DFT results

| crystal | symmetry | system | functional | result | expt. |
|---|---|---|---|---|---|
| Al₂BAs₃ | #156 | cell parameters taken from Al₂BP₃ | BLYP | calculated direct gap Eg,dir 0.765 eV | - |
| KTaO3 | Pm-3m | - | PET-OMAD-S (machine-learned potential) | cell volume per atom 12.7 Å³ per atom | volume 12.69 Å³/atom (298 K, diffraction) |
| AuCu3-type YIn₃ | #221 | - | GGA-PBEsol | elastic tensor component C44 32.18 GPa; νH 0.291; isotropic aggregate VP 3.703 km s⁻¹; polycrystalline transverse sound velocity 2.010 km s⁻¹; Debye temperature ΘD from the average sound velocity 232.2 K | - |
| rock-salt scandium antimonide | - | at 6 GPa | PBE+SOC | mean density of states in a window of roughly ±0.2 eV centred on EF 0.183 states/eV per atom; average vF 7.279 10⁵ m/s | - |